Simulation summary

[DFT-PBE] Ge2 Pb1 Sn1 (R3m, No. 160): heat of formation = 0.14 eV atom⁻¹
[DFT-PBE] Al2 La1 Lu1 O6 (I-42m, No. 121): heat of formation = -3.25 eV atom⁻¹
[DFT-PBEsol] Al3 Ga1 Se2 Te2, freestanding sheet: heat of formation = -0.42 eV atom⁻¹
[DFT-PBEsol] cadmium sulfide (P63/mmc, No. 194): heat of formation = -0.50 eV atom⁻¹; vs experiment: CdS (ZnS type): formation enthalpy = -162 kJ/mol
[r2SCAN+rVV10] indium monoselenide (R3m, No. 160) (remark: doubtful: it includes the strain energy of another functional's geometry): heat of formation = -0.65 eV atom⁻¹; vs experiment: formation enthalpy = -118 kJ/mol (at 298 K)
[MACE-MPA-0 (machine-learned potential)] ordered Sn0.75Ge0.25O2 (C2/m, No. 12): heat of formation = -1.79 eV atom⁻¹
[PET-OMat-S (machine-learned potential)] Ge1 Se3 Sn3 Te1 (Cm, No. 8): heat of formation = -0.34 eV atom⁻¹
[DFT-PBEsol] ordered Ga0.5Al0.5P (Cm, No. 8): heat of formation = -0.49 eV atom⁻¹
[DFT-PBE] stishovite (silica) (remark: doubtful: it includes the strain energy of another functional's geometry): heat of formation = -2.58 eV atom⁻¹; vs experiment: formation enthalpy = -874.4 kJ/mol, or -3.0207 eV/atom (stishovite, 298 K)
[DFT-PBEsol] Mo1 Re2 Ti1 (Fm-3m, No. 225) (remark: doubtful: it includes the strain energy of another functional's geometry): heat of formation = -0.28 eV atom⁻¹
[PBE+D3(BJ)] In2 Sb2 Se1 Te5 (Cm, No. 8): heat of formation = -0.21 eV atom⁻¹
[DFT (LDA)] ScSbSeTe2 (R3m) (remark: doubtful: it includes the strain energy of another functional's geometry): heat of formation = -0.77 eV atom⁻¹